DFT results

LiCu3TiTe4 (P-43m), +4.5% biaxial strain in the (111) plane / r2SCAN meta-GGA / calculated bandgap 1.2 eV [lab value: unstrained LiCu3TiTe4 (P-43m): band gap 1.34 eV (powder, diffuse reflectance)]
Al3PAsSb (Cm) / CAM-B3LYP / calculated bandgap 4.3 eV
Zn5InGe (P4/mmm, #123) / HSE06 hybrid DFT / calculated bandgap 0.0 eV
ordered CuGaSe1.5S0.5 (C2, #5) / GW (G0W0 from HSE06) / calculated bandgap 1.5 eV [lab value: CuGaSe1.5S0.5 (alloy, I-42d): band gap 1.87 eV (experimental value quoted from Samanta)]
ordered Sc0.25Ga0.25Al0.5N (Cmmm, #65), 12 GPa / DFT (PBEsol) / calculated bandgap 2.1 eV
PdAu3 (Pmm2, #25) / DFT-LDA / calculated bandgap 0.0 eV
silicon tetrafluoride (I-43m, #217), 2 GPa / DD-r2SCANH / calculated bandgap 15.2 eV
ilmenite nickel titanate (R-3, #148), uniaxial strain ∥ [0001]: -1% / r2SCAN+rVV10 (remark: not the ground state) / calculated bandgap 2.1 eV